Simulation summary

| Formula | Symmetry | System | Theory | Remark | Volume [Å³/atom] | measured |
|---|---|---|---|---|---|---|
| CdZn2Te3 | C2221 | +1.5% biaxial strain in the (100) plane | PET-OMAD-S+D3(BJ) (machine-learned potential) | - | 29.1 | - |
| β-HGaO2 | - | - | DFT-PBEsol | - | 7.8 | HGaO2 (Pnma): volume = 8.22 Å³/atom (293 K, diffraction) |
| zinc-blende AlP | F-43m | - | GFN1-xTB (tight binding) | - | 21.5 | - |
| Ti2N2O | Cc | - | PET-OMat-S (machine-learned potential) | - | 10.6 | - |
| CdZn2O3 | P3m1 | - | DFT-PBE | - | 13.8 | - |
| wurtzite CdS | P6_3mc | - | CHGNet 0.3.0 (machine-learned potential) | - | 26.2 | volume = 25.12 Å³/atom (diffraction) |
| Cu3Si4O12 | Im-3 | - | DFT-r2SCAN | - | 8.4 | - |
| Ni2AlAs | Pmc21 | - | DFT-PBE | - | 13.6 | - |
| ordered In0.5Al0.5Sb | P3m1 | - | DFT-PBE | - | 33.2 | - |
| ordered Ge0.75Si0.25O2 | C2/m | - | PET-OMat-S (machine-learned potential) | - | 9.3 | - |
| wurtzite ZnSe | - | - | SevenNet-l3i5 (machine-learned potential) | - | 23.7 | volume = 22.39 Å³/atom (diffraction) |
| perovskite-type Mn4C | Pm-3m | - | DFT-r2SCAN | doubtful | 13.0 | - |
| ordered Si0.5Ge0.5O2 | Cmmm | - | MACE-MPA-0 (machine-learned potential) | - | 8.9 | - |
| Sr2HfZrO6 | Fm-3m | - | DFT-PBE | - | 14.4 | - |
| hexagonal Pd2Si | - | - | DFT-r2SCAN | - | 14.1 | volume = 13.94 Å³/atom (diffraction) |
| TiSe2 | Pa-3 | pressurized to 2 GPa | optB88-vdW | - | 20.8 | TiSe2 (P-3m1) at ambient pressure: volume = 21.60 Å³/atom (diffraction) |